DFT results

crystal, symmetry, method, remark, mean atomic volume [A^3/atom], measured
C54 TiSi2, Fddd, PET-OMat-S (machine-learned potential), -, 14.1, volume = 14.14 Å³/atom (diffraction)
trigonal Ga2NP, P3m1, PET-OMat-S (machine-learned potential), -, 16.1, -
BiSbTe3, R3m, PET-MAD-S 1.6+D3(BJ) (machine-learned potential), -, 33.9, -
orthorhombic Ge2As2O, Cmc21, MACE-MPA-0 (machine-learned potential), -, 22.4, -
trigonal ordered AlAs0.5Sb0.5, P3m1, MACE-MPA-0 (machine-learned potential), -, 26.4, -
orthorhombic Ta2NbWO8, Pmmm, GGA-PBEsol, -, 11.5, -
Pb2OFCl, Cmme, GGA-PBE, -, 21.8, volume = 20.55 Å³/atom (diffraction)
rhombohedral GeSb2SeTe3, R3m, rev-vdW-DF2, -, 29.8, -
Sb2S2Te, C2/m, PBE+D3(BJ), -, 26.2, -
monoclinic ordered Sb2S1.5Te1.25Se0.25, Pm, r2SCAN+D3(BJ), -, 29.0, -
tetragonal SnPbSe2, P4/mmm, PET-MAD-S 1.6 (machine-learned potential), -, 28.5, -
cubic Y3AlN4, P-43m, GGA-PBEsol, -, 15.8, -
glaserite-type K3ScV2O8, -, CHGNet 0.3.0 (machine-learned potential), -, 16.2, "volume = 15.36 Å³/atom (293 K, diffraction)"
tetragonal Ge3C, P-4m2, PET-OMAD-S (machine-learned potential), -, 16.8, -
triclinic KNaBaSnO4, P-1, MACE-MPA-0 (machine-learned potential), -, 17.4, -
orthorhombic CoNiGeSi, Pmc21, PET-OMat-S (machine-learned potential), -, 12.7, -
monoclinic GaP3O9, Cc, LDA, -, 11.6, -
hexagonal MoRu, P-6m2, SevenNet-0 (machine-learned potential), -, 14.9, -
TiNbC2, R-3m, PET-OMAD-S (machine-learned potential), -, 10.5, -
SnSi3, P1, GFN1-xTB (tight binding), doubtful: it relaxed to a cell whose proportions differ from the given one's by over 8%, 19.5, -
tetragonal ordered Ba0.5Sr0.5Cl2, P4/mmm, LDA, -, 28.4, -
monoclinic TaNSe, P21/c, GGA-PBEsol, -, 14.4, -
Y4Ga3AlN8, Pm, GGA-PBE, -, 15.1, -
trigonal TaWC, P3m1, r²SCAN, -, 13.1, -